DFT results

* Y2ZnO4 [R3m]: DFT (PBE) harmonic average of the effective mass of holes over crystal directions 2.442 m0
* VTa2NbO8 [Cmmm], -3% biaxial strain in the (010) plane: revPBE calculated bandgap 0.00 eV
* Nb₂CN [P4/mmm], shear strain of +2.25% between the [110] and [001] directions: LAK (remark: doubtful: the differences between the cells may be largely numerical noise or rounding) N(E) within ~0.2 eV of EF 0.458 states/eV per atom
* SiC [Imm2]: DFT (PBE) volume per atom 10.8 Å3/atom [measured: SiC (27-layer polytype, R3m): volume = 10.34 Å³/atom (diffraction)]
* AuCuSn₈ [C222], uniaxial [010] strain of -1.6%: vdW-DF-cx (remark: doubtful) N(E) within ~0.2 eV of EF 0.462 states/eV per atom
* Ru₂CoSn [Fm-3m]: DFT (PBEsol) single-crystal elastic constant C12 186.0 GPa, single-crystal elastic constant C44 99.24 GPa, max. atomic spin moment ms 1.879 μ_B, Poisson's ratio (Hill) 0.347, longitudinal sound velocity vl (polycrystalline) 5.355 km/s, shear sound speed (polycrystalline) 2.590 km/s
* BN [P-6m2], pressurized to 0.5 GPa: rev-vdW-DF2 volume per atom 8.7 Å3/atom [measured: BN (F-43m) at ambient pressure: volume = 5.91 Å³/atom (diffraction)]
* SnGe₆C [P3m1], uniaxial [0001] strain of +3%: MS2 N(E) within ~0.2 eV of EF 0.054 states/eV per atom
* Sr₂Hf₂SiCl₅ [Immm], +1% (010) biaxial strain, out-of-plane dimension fixed: DFT (PBEsol) (remark: doubtful) N(E) within ~0.2 eV of EF 0.259 states/eV per atom
* TiPtS₄ [P-3m1]: DFT-LDA N(E) within ~0.2 eV of EF 0.214 states/eV per atom
* W₃TeO₁₂ [Cm], pressurized to 5 GPa: PET-MAD-S 1.6 (machine-learned potential) volume per atom 13.4 Å3/atom
* BaHg₃ [Pm-3m]: DFT (PBEsol) formation energy per atom -0.40 eV atom⁻¹
* CuMnS2 [R-3m]: MACE-MPA-0 (machine-learned potential) single-crystal elastic constant C44 21.33 GPa, Γ-point frequency of the computational cell's topmost phonon branch 399.7 1/cm, Poisson's ratio (Hill) 0.285, longitudinal sound velocity vl (polycrystalline) 4.806 km/s, shear sound speed (polycrystalline) 2.637 km/s, Debye temperature (elastic) 342.6 K
* SrCaSn2O6 [P4/mmm]: TPSS calculated bandgap 1.39 eV
* AgTl [P4/mmm], at the lattice parameters of AgCd: DFT (PBE) (remark: doubtful) average band velocity magnitude at EF 12.56 10⁵ m/s
* ordered Sn₀.₅Ge₀.₅ [P6₃mc], uniaxial [0001] strain of +2.4%: DFT (PBE) N(E) within ~0.2 eV of EF 0.050 states/eV per atom
* Ca7Co2VO12 [R32]: PBE+U max. atomic spin moment ms 1.050 μ_B
* In3P2As [Imm2], +3% uniaxial strain along [100]: GFN1-xTB (tight binding) volume per atom 27.2 Å3/atom
* ordered In₀.₇₅Al₀.₂₅P [I-43m]: DFT-LDA N(E) within ~0.2 eV of EF 0.363 states/eV per atom
* B₆P [R-3m]: DFT (PBEsol) min. optical phonon freq. at Γ (imag. as negative) 323.9 1/cm, average electronic part of the relative permittivity 7.613, polarization-averaged long-wavelength refractive index 2.759, double refraction (ne − no) 0.002 [measured: refractive index = 2.8 (at 589 nm, in the basal plane, 300 K)]
* ordered Ga₀.₄Al₀.₆P₀.₈As₀.₂ [R3m]: DFT (PBEsol) formation energy per atom -0.47 eV atom⁻¹
* SnSi7 [Pm], -0.75% biaxial strain in the (100) plane: PET-OMat-S (machine-learned potential) (remark: without LO-TO splitting) maximum zone-center phonon frequency (no LO-TO splitting) 493 1/cm
* Cs2Pt3S2Se2 [Fmm2], +2% biaxial strain in the (001) plane: DFT (PBEsol) volume per atom 28.0 Å3/atom
* gamma-GaSe [R3m], under biaxial strain of +1.5% in the (0001) plane: MACE-MPA-0+D3(BJ) (machine-learned potential) min. optical phonon freq. at Γ (imag. as negative) 57.27 1/cm
* trigonal GeSb₄Te₇, +2% (0001) biaxial strain, out-of-plane dimension fixed: PBE0@PBE (remark: doubtful: the step to a band edge, which was taken from another method's bands, may not hold here) calculated smallest direct gap 0.735 eV
* In2GaAl2P5 [Cm], -1% biaxial strain in the (010) plane: PET-OMat-S (machine-learned potential) ΔE vs. the undeformed cell 2.008 meV per atom, mean in-plane stress σ∥ (positive = tensile) -1.452 GPa
* ordered Ta₀.₅Nb₁.₅AsBi [Cm], under biaxial strain of -3% in the (010) plane: DFT (PBEsol) ΔE vs. the undeformed cell 20.88 meV per atom, mean in-plane stress σ∥ (positive = tensile) -5.965 GPa
* PdMg₃ [Pm-3m]: DFT (PBE) formation energy per atom -0.36 eV atom⁻¹
* Ta₃AlC₂ MAX phase, under biaxial strain of -2% in the (0001) plane: PET-OMAD-S (machine-learned potential) volume per atom 12.8 Å3/atom [measured: unstrained Ta3AlC2 (P63/mmc): volume = 13.18 Å³/atom (293 K, diffraction)]
* PbZrO₃ [Pm-3m], pressurized to 5 GPa: DFT (PBE) calculated bandgap 2.39 eV
* HfPdTe₂S₂ [P2/m]: DFT (PBEsol) calculated bandgap 0.00 eV
* W₂MoO₉ [Cmmm]: PET-OMAD-S (machine-learned potential) min. optical phonon freq. at Γ (imag. as negative) -308.2 1/cm